Calculated properties

* TiSiO4 in Cmmm: revPBE computed band gap 1.14 eV
* NaBiS$_2$ (sodium bismuth sulfide) in P4/mmm, no. 123: r2SCAN+D3(BJ) computed band gap 0.00 eV; vs expt.: NaBiS2 (alloy, Fm-3m): band gap 1.4 eV (nanostructure, optical absorption)
* ZnGa$_2$Te$_4$ (zinc gallium telluride) in I$\bar{4}$, no. 82, lattice parameters set to CdGa$_2$Te$_4$ values: HSE06@PBE computed band gap 1.44 eV; vs expt.: unstrained ZnGa2Te4 (defect chalcopyrite, I-4): band gap 1.35 eV (298 K, structure assignment uncertain)
* Al$_3$AsPSb in P3m1, no. 156: PBEsol computed band gap 0.51 eV
* L12 Ag$_3$In: PBE+D3(BJ) computed band gap 0.00 eV
* ScTaO$_4$ (scandium tantalum oxide) in I$\bar{4}$m2, no. 119, lattice parameters set to YTaO$_4$ values: RPBE computed band gap 2.70 eV
* In2AlP3 in P3m1, -0.8% uniaxial strain along [0001]: HSE06 computed band gap 1.96 eV
* MgHfO3 in I4/mcm: HSE06 computed band gap 3.57 eV
* ordered InTe$_{0.5}$S$_{0.5}$ in Fmmm, no. 69, +1% biaxial strain parallel to (010): PBEsol computed band gap 0.00 eV
* intermetallic Ag$_2$In in P6$_3$/mmc, no. 194: PBEsol computed band gap 0.00 eV
* AlTaO4 in C2/m: HSE06@PBE computed band gap 6.02 eV
* ordered Ta$_{1.5}$Nb$_{1.5}$CN$_2$ in Pm, no. 6, -1% biaxial strain parallel to (010): PBE computed band gap 0.00 eV
* Ge$_2$O$_6$Sn in C2, no. 5, ordered, space group C2, 67% unlike pairs: r2SCAN computed band gap 3.26 eV
* ordered Mg$_{0.5}$Zn$_{0.5}$O in P4/mmm, no. 123, +1% biaxial strain parallel to (001): HSE06@PBE computed band gap 3.13 eV; vs expt.: Mg0.5Zn0.5O (alloy, P63mc): band gap 4.5 eV (film)
* Fe4CoNi in Pm: rSCAN computed band gap 0.00 eV
* ClOPr in P4/nmm, no. 129: PBE0 computed band gap 5.13 eV
* InAlO3 in R3c, +2.25% biaxial strain in the (0001) plane: HSE06@PBE computed band gap 3.75 eV
* CaLaAuSi3 in Amm2, (001) biaxial strain, ε = -2.25%: PW91 computed band gap 0.00 eV
* As$_2$Cl$_2$FeNb in P$\bar{6}$m2, no. 187, (0001)-plane biaxial strain: +2%, cell clamped out of plane: vdW-DF-cx computed band gap 0.00 eV
* In3GaTe4 in I422, +1.5% biaxial strain in the (110) plane: HSEsol computed band gap 0.48 eV
* Pb2CuMgO4 in P4/mmm: LDA computed band gap 0.00 eV
* In3GaSe2S2 in P3m1: GW (G₀W₀@PBE) computed band gap 1.28 eV
* SSeTi, isolated sheet: optB88-vdW computed band gap 0.00 eV
* Li6S2HI in C2: HSE06@PBE computed band gap 4.02 eV